Simulation summary

Task: estimate the HSE06 result for Ag₂BiIF₄ [Pnma, orthorhombic].
Answer: volume per atom 23.0 Å³/atom

Q: What does r2SCAN give for NdPdGa [Pnma, orthorhombic]?
A: The shear modulus of elasticity is 22 GPa and the Young's modulus is 62 GPa.

Task: estimate the r²SCAN+U+rVV10 result for Mn₃O₂(TeO₃)₂ [C2/m, monoclinic] (remark: the magnetic order is undecided).
Answer: maximum local magnetic moment 4.10 μ_B, spontaneous magnetization 0.33 T and energy by which FM order is favored over the best competing order -44 meV per magnetic atom

Task: estimate the r2SCAN result for Ag24BeSi7O32 [R3].
Answer: crystallographic density Dx 6.65 g cm⁻³, formation energy ΔEcp relative to the most competing phases 51 meV/atom, E_coh 4.20 eV per atom and density of states at the Fermi energy 0.38 per eV per atom

Q: What does PBEsol give for Ti₄VN₅ [C2/m, monoclinic]?
A: The formation enthalpy is -1.77 eV per atom.

Task: estimate the r²SCAN+rVV10 result for Ag₃NbTe₄ [P-43m, cubic].
Answer: net magnetization 0.00 μB/atom

Task: estimate the HSE06 result for CaGeO₃ [R-3, rhombohedral].
Answer: volume per atom 11.6 Å³/atom
Measurements on CaGeO3 (Pnma) find a volume of 10.32 Å³/atom (diffraction).

Task: estimate the r2SCAN result for the (031) surface of Sc3WRe5 [Imma].
Answer: surface energy σ 2.77 J/m²

Task: estimate the r2SCAN result for the NbFe₁₀Co₁₈Ni₄Cu₂Ga₁₃ (001) surface [Pm, monoclinic].
Answer: r2SCAN energy change on adsorption of NH₃ without dissociation -1.31 eV

Q: What does r2SCAN give for the Ti₃Mo₂Tc₂ (0001) surface [R-3m, rhombohedral]?
A: The surface energy σ is 2.85 J/m².

Q: What does derived from HSE06, and from the study of doping limits (r²SCAN, against HSE06's band edges) give for AgZn6AlTe2S6 [Cm]?
A: The energy span from the hole-doping limit to the electron-doping limit is 0.20 eV.

Q: What does r²SCAN+rVV10 give for Ta4SiTe4 [P4/m]?
A: The net magnetization is 0.00 μB/atom.

Q: What does r2SCAN give for ZrVSi [I4/mmm, tetragonal]?
A: The formation enthalpy is -0.80 eV per atom.

Task: estimate the r²SCAN+rVV10 result for Cs₂PbSnTe₄ [P-1, triclinic].
Answer: crystallographic density Dx 5.18 g cm⁻³, formation energy ΔEcp relative to the most competing phases 49 meV/atom and E_coh 3.00 eV per atom

Task: estimate the r2SCAN result for SnGeTeS [R3m].
Answer: crystallographic density Dx 5.37 g cm⁻³, formation energy ΔEcp relative to the most competing phases 86 meV/atom and E_coh 3.27 eV per atom

Task: estimate the r2SCAN result for Be₂GaGeSiN₅ [C2, monoclinic].
Answer: volume per atom 9.3 Å³/atom